Computed values

In experiments on Ca3SiO (Imma), the band gap is 0.87 eV (powder, diffuse reflectance). Within SCAN0, Ca$_{3}$SiO [Imma] is found to have a theoretical E$_{g}$^dir of 1.295 eV. La$_{2}$OsPd [Amm2] was studied in hybrid DFT (HSE06), where its formation energy per atom equals -0.4 eV per atom.